Simulation summary

Compound  Space group  Case  Theory  Remark  Electron effective mass m* [m₀]  experiment
IrTeF  P3m1  -  rev-vdW-DF2  -  1.18  -
CB4Cl6O  R3m  applied [11-20]–[0001] shear of +4.5%  rVV10  doubtful: two programs disagree under rVV10  2.62  -
C6H5FN2  P-1  under 1.5 GPa  r²SCAN+D3(BJ)  doubtful  5.73  -
Ca3Sc3Sn2TaO14  P321  under 3 GPa  HSE  -  0.55  -
Cd3BeS2Te2  Pm  (001) biaxial strain, ε = +0.75%  HSE  -  0.17  -
wurtzite zinc monoselenide  -  ε_[1-100] = -1.5%, uniaxial  GLLB-SC  -  0.12  unstrained ZnSe (F-43m): electron mass = 0.13 m_e
Sc6WO12  R-3  under 4.5 GPa  GGA-PBEsol  doubtful  3.87  -
GaGeS3  P-31m  -  r²SCAN+D3(BJ)  -  0.20  -
C4H4N6O5  P21/c  -  HISS+SOC  -  2.01  -
perfluoromethane  Cmc21  under 3 GPa  r²SCAN+D3(BJ)  -  0.66  -
C12H12CrO6  R3  at 0.5 GPa  r²SCAN+rVV10  doubtful: the result may have an error that comes from the set-up or the analysis  6.37  -
C4H5N3O2  P1  under 6 GPa  BLYP+D3  doubtful  2.39  -